OsSi2 (space group Fm-3m, cubic)
functional: PBEsol+SOC
density of states within about 0.2 eV of the Fermi energy: 0.641 states/eV per atom

Al3Ru4W (space group I4/mmm, tetragonal), uniaxial strain ε = -1.5% along [100]
functional: r2SCAN+D3(BJ)
average volume per atom: 13.4 Å³/atom

Sc2OSeF2 (space group R-3m, rhombohedral)
functional: SevenNet-l3i5 (machine-learned potential)
remark: without LO-TO splitting
highest optical phonon frequency at Γ: 530 cm-1

AgAl2AsSe2 (space group I-4m2)
functional: optB88-vdW
bulk modulus B: 57 GPa

GaAl4N5 (space group R-3m, rhombohedral)
functional: CAM-B3LYP
calculated direct gap Eg,dir: 8.858 eV

MgIr2Sn2 (space group P-3m1)
functional: GGA-PBEsol
formation energy from the elements: -0.31 eV atom⁻¹

SrCuPb (space group I41md), on the lattice of SrCuGe
functional: HSE06
lowest zone-center optical phonon frequency (negative if imaginary): 52.70 cm-1

YAgSe2 (space group Pmm2)
functional: HSE06
calculated direct gap Eg,dir: 1.645 eV

tau-AlMn (space group P4/mmm, tetragonal)
functional: r²SCAN
lattice constant a: 2.715 angstrom
cell length c: 3.653 angstrom
mass per unit volume: 5.054 g cm⁻³
⟨dNN⟩: 2.649 angstrom
shortest Al–neighbor distance in the first coordination shell: 2.649 angstrom
distance from Al to its farthest first-shell neighbor: 2.715 angstrom
observed: a = 2.77, c = 3.54 Å (τ, tetragonally distorted CsCl type); AlMn (τ (L1_0), P4/mmm): density = 5.2 g/cm³

ZrLiRbF6 (space group P312, trigonal)
functional: SCAN+rVV10
average volume per atom: 16.6 Å³/atom

Heusler AlCu2Ti
functional: GGA-PBEsol
intrinsic resistivity at 300 K: 16.4 μΩ-cm

CuAgIn2S2Se2 (space group P1)
functional: PBEsol0
calculated direct gap Eg,dir: 1.571 eV

Sn3GeO8 (space group P-4m2, tetragonal), biaxially strained by -2% in the (110) plane
functional: GGA-PBEsol
static k value: 17.0

ZnHg2SnTe4 (space group R3m, rhombohedral)
functional: HSE06
electron effective mass: 0.14 m0

rock-salt BaTe, at 2 GPa
functional: GGA-PBEsol
electron effective mass: 0.32 m0

Ba2NH (space group P-3m1, trigonal)
functional: vdW-DF-cx
average volume per atom: 22.4 Å³/atom
observed: Ba2NH (R-3m): volume = 23.97 Å³/atom (293 K, diffraction)

InSc2Mg (space group Fm-3m, cubic)
functional: r²SCAN
formation energy from the elements: -0.37 eV atom⁻¹

Al2In4PSb5 (space group P3m1, trigonal)
functional: GGA-PBEsol
G_Hill: 22.42 GPa
Young's modulus (Voigt–Reuss–Hill average): 58.18 GPa
elastic stiffness coefficient c11: 78.27 GPa
elastic stiffness coefficient c12: 35.44 GPa
elastic stiffness coefficient c13: 26.43 GPa
elastic stiffness coefficient c33: 98.35 GPa

CuNiY2 (space group Amm2, orthorhombic)
functional: HSE06
calculated E_gap: 0.00 eV

Al6Si5 (space group R-3c, rhombohedral), biaxially strained by -0.8% in the (0001) plane
functional: HSE06
out-of-plane strain ε⊥ for the (0001) orientation: 0.411 %

In4NPSbAs (space group I-4)
functional: r2SCAN50
ΔE_mix vs. I-4 In4NPAs2 and I-4 In4NPSb2: -3.002 meV per atom

BiLi2NaI6 (space group R3, rhombohedral), biaxially strained by +1.5% in the (0001) plane
functional: GGA-PBEsol
lowest zone-center optical phonon frequency (negative if imaginary): 37.18 cm-1
relative permittivity εr (electronic contribution, averaged over directions): 5.153
orientationally averaged refractive index in the long-wavelength limit: 2.270
extraordinary minus ordinary refractive index: -0.025

W3TiTa2 (space group Cmmm, orthorhombic)
functional: MACE-MPA-0 (machine-learned potential)
formation energy from the elements: -0.05 eV atom⁻¹

rock-salt CaO, biaxially strained by +1% in the (110) plane
functional: GGA-PBEsol
average volume per atom: 13.8 Å³/atom
observed: unstrained CaO (Fm-3m): volume = 13.94 Å³/atom (298 K, diffraction)